formula	symmetry	theory	result	experimental value
C14H14N4O4	P-1	r2SCAN+D3(BJ)	volume 9.1 Å³/atom	volume = 9.93 Å³/atom (298 K, diffraction)
MgO₆Pb₂Re	Fm3̄m	vdW-DF2	density of states N(E) averaged over approximately E_F ± 0.2 eV 0.381 states/eV per atom	-